Sc2Ni21B6 (Fm-3m): theory against experiment

Lattice constant a
- calculated, PBE: 10.54 Å
- experiment: 10.594 Å (293 K, diffraction)
- experiment: 10.56 Å (Cr23C6 type)

Volume
- calculated, PBE: 10.11 Å³/atom
- calculated, r2SCAN: 9.88 Å³/atom
- experiment: 10.25 Å³/atom (293 K, diffraction)